Simulation summary

orthorhombic La3Y3Zn3AlIn2 [Imm2, #44]; TM; density of states within about 0.4 eV of the Fermi energy: 0.760 states/eV per atom
cubic LiZrPdIn [F-43m, #216]; DFT-r2SCAN; average electron effective mass: 0.86 m₀
monoclinic NbV2Ga3 [C2/m, #12]; DFT-PBEsol (remark: without LO-TO splitting); maximum zone-center phonon frequency (no LO-TO splitting): 274 cm^-1
trigonal In3Al3NP5 [P3m1, #156], at p = 1.5 GPa; DFT-PBEsol (remark: without LO-TO splitting); maximum zone-center phonon frequency (no LO-TO splitting): 520 cm^-1
trigonal TiWNbC3 [P3m1, #156]; HISS; lowest optical-branch frequency at the BZ center (negative for an imaginary mode): 107.0 cm^-1
orthorhombic BaAu2SiSe4 [I222, #23]; DFT-r2SCAN; lattice parameter a: 6.610 Å; lattice parameter b: 8.091 Å; lattice parameter c: 8.331 Å; calculated density: 6.524 g/cm3; average nearest-neighbour interatomic distance: 2.475 Å
tetragonal MgZnGe2As4 [I-4, #82]; DFT-HSE06; V/N: 24 A^3/atom
tetragonal RhIn2 [P4/mmm, #123]; DFT-r2SCAN; in-plane ρ0 × λ (⊥ c): 9.181 10⁻¹⁶ Ω m²; bulk resistivity × MFP, c direction: 20.67 10⁻¹⁶ Ω m²
orthorhombic V2MoO8 [Cmm2, #35], -2.25% uniaxial deformation along [010], cell otherwise fixed; DFT-PBEsol; energy difference ΔE with respect to the unstrained lattice: 6.272 meV per atom; uniaxial stress (tension positive): -6.892 GPa
tetragonal HfNbPd [P4/nmm, #129], same cell size and shape as HfNbAg; DFT-PBEsol; resistivity ρ at 300 K: 28 uOhm cm
monoclinic La3Y2LuSe3S3 [Cm, #8]; PET-MAD-S 1.6 (machine-learned potential); bulk modulus: 81 GPa
tetragonal Na2MgZnSb2 [P-4m2, #115]; AM05; V/N: 26 A^3/atom
rhombohedral MgCN2 [R-3m, #166], (11-20) biaxial strain, ε = -1%; DFT-PBEsol (remark: without LO-TO splitting); maximum zone-center phonon frequency (no LO-TO splitting): 2166 cm^-1
monoclinic BaGe2O5 [C2/c, #15]; DFT-r2SCAN; average electron effective mass: 0.35 m₀
orthorhombic Sr3In2SnGe [Imm2, #44], same cell size and shape as Sr3Al2SnGe; DFT (LDA); density of states within about 0.2 eV of the Fermi energy: 0.302 states/eV per atom
tetragonal MgLi2SiTe4 [I-42m, #121]; optB88-vdW; V/N: 31 A^3/atom
monoclinic HfO2 [P21/c, #14], +2.25% shear, axes [001] and [010]; DFT-HSE06; calculated band gap: 5.6 eV [experiment: unstrained HfO2 (monoclinic, P21/c): band gap 5.7 eV]
tetragonal Mg2CdZnO4 [P-4m2, #115], (001) biaxial strain, ε = +3%; SCAN; V/N: 13 A^3/atom
hexagonal Ta2WNbP4 [P-6m2, #187]; SevenNet-l3i5 (machine-learned potential) (remark: without LO-TO splitting); maximum zone-center phonon frequency (no LO-TO splitting): 429 cm^-1
Li5PS [P4/mmm]; PBEsol+D3(BJ) (remark: doubtful: it includes the strain energy of another functional's geometry); formation energy per atom: -1.0 eV atom⁻¹
orthorhombic Fe2Co [Cmmm, #65]; LDA (VWN); calculated band gap: 0.0 eV
triclinic NbRuNiCu [P-1, #2]; r²SCAN+rVV10; density of states within about 0.4 eV of the Fermi energy: 0.384 states/eV per atom
orthorhombic GeTiO4 [Cmmm, #65]; vdW-DF; lowest optical-branch frequency at the BZ center (negative for an imaginary mode): 50.25 cm^-1
V3Nb3Pt2 [R32], on the lattice of Ta3Nb3Pt2; LAK; magnetization M: 0.4 μ_B/atom
cubic Ca3AlO [Pm-3m, #221]; DFT-r2SCAN; formation energy per atom: -1.4 eV atom⁻¹
NaRuF6 [R-3], -0.5% biaxial strain in the (0001) plane; DFT-PBEsol (remark: doubtful: it relaxed to a cell whose proportions differ from the given one's by over 8%); magnetization M: 0.4 μ_B/atom
cubic AlN [F-43m, #216]; MS-B86bl; V/N: 11 A^3/atom [experiment: AlN (P63mc): volume 10.43 Å³/atom (diffraction)]
fluorite-type PtSn2 [Fm-3m], +2.4% biaxial strain in the (110) plane; DFT-HSE06 (remark: without LO-TO splitting); maximum zone-center phonon frequency (no LO-TO splitting): 146 cm^-1
trigonal Sn3S2Se4 [P3m1, #156], uniaxial strain ε = -1% along [0001]; rVV10; energy difference ΔE with respect to the unstrained lattice: 0.226 meV per atom; uniaxial stress (tension positive): -0.283 GPa
B5P2As2Sb [R3m]; HISS; V/N: 13 A^3/atom
tetragonal In4SnGeS2 [I-4, #82]; HISS; average electron effective mass: 0.06 m₀
tetragonal Mg2GeSiN4 [I-4, #82]; DFT-PBEsol; V/N: 11 A^3/atom